orthorhombic ZrTaPd$_{8}$ (#65) by DFT-PBEsol => cell volume per atom 15 Å³/atom
bilayer nickelate La$_{3}$Ni$_{2}$O$_{6}$ by HSEsol => cell volume per atom 13 Å³/atom [measured: volume = 13.83 Å³/atom (298 K, diffraction)]